Calculated properties

r2SCAN+U+rVV10 run on titanium dibromide in P-3m1 finished: a-axis length = 3.894 Å, c-axis length = 6.214 Å [measured: a = 3.629, c = 6.492 Å (CdI2 type)]
revPBE run on FeB-type hafnium monosilicide in Pnma finished: a-axis length = 6.934 Å, lattice parameter b = 3.810 Å, c-axis length = 5.271 Å [measured: a = 6.889, b = 3.772, c = 5.223 Å (diffraction, on the paper's own axes)]